DFT results

compound; space group; system; measured; method; electron affinity (EA) [eV]
MoS₂; -; two-dimensional crystal; -; PBEsol; 4.18
AlN; -; (101̄0) face, 10.8 Å thin film; AlN (wurtzite, P63mc): electron affinity 1.9 eV (298 K); r²SCAN; 2.69
Al₂NP; P3m1, #156; (112̄0) face, 5.2 Å thin film; -; r²SCAN; 3.70
zincblende CdS; -; (110) face, 4.2 Å thin film; CdS (P63mc): electron affinity 4.6 eV; PBE; 3.91
3R-AgInO₂; -; (112̄0) face, 9.9 Å thin film; -; optB88-vdW; 4.80
SnS; Pnma; (010) surface, 8.0 Å film; SnS (Pnma): electron affinity 3.65 eV (single crystal, 300 K, XPS and IPES); revTPSS; 3.97
BN; Fmm2, #42; two-dimensional crystal, 1L; BN (cubic, F-43m): electron affinity -0.3 eV; WC; 1.42
BaCdSbF; P4/nmm, #129; (100) face, 9.1 Å thin film; -; RPBE; 2.19
TiO₂; -; (101)-cut slab, ~10 Å thick, outermost O replaced by Se; -; PBE; 5.43
ordered Na₀.₇₅Li₀.₂₅I; R3̄m, #166; (101̄0) face, 3.9 Å thin film; -; WC; 2.18
TiSi₃C₄; P3m1, #156; (112̄0) face, 4.7 Å thin film; -; HSE06; 4.48
ordered Hf₀.₇₅Ti₀.₂₅S₂; P3̄m1, #164; two-dimensional crystal, 2L; -; PBE+D3(BJ); 5.55
MgInAlO₄; R3m, #160; (112̄0) face, 4.9 Å thin film; -; PBEsol; 3.92
InSe; R3m, #160; two-dimensional crystal, 3L; InSe (layered, R3m): electron affinity 4.45 eV (few layers); PBEsol+D3(BJ); 4.76
wurtzite ZnO; P63mc; (10-10) surface, 11.2 Å film; electron affinity 4.6 eV (single crystal, (10-10) face, sputtered and annealed, extrapolated to time zero after annealing, ARUPS); PBEsol; 5.00
K3P; P63/mmc; (0001) surface, 5.1 Å film; -; PBE+D3; 1.83
Sb₂S₃; -; two-dimensional crystal, biaxial strain ε∥ = -0.5%; -; rSCAN; 4.98
Ge₂SiC; P3m1, #156; (112̄0) face, 8.7 Å thin film; -; PBE; 4.48
ilmenite NaSbO₃; -; (101̄1) face, 18.0 Å thin film; -; PBE0@PBE; 3.91
chalcopyrite AgInS2; I-42d; (110) surface, 4.2 Å film; -; r²SCAN; 3.91
CaMg2Sb2; P-3m1; (0001) surface, 7.6 Å film; -; PBE; 2.57
fergusonite YNbO4; C2/c; (010) surface, 16.4 Å film; -; PBE; 3.78
h-MgO; P6₃/mmc, #194; (101̄0) face, 9.1 Å thin film; MgO (Fm-3m): electron affinity 0.85 eV; rSCAN; 2.04
Sr2SeS; P4/mmm; (110) surface, 15.5 Å film; -; LDA; 1.93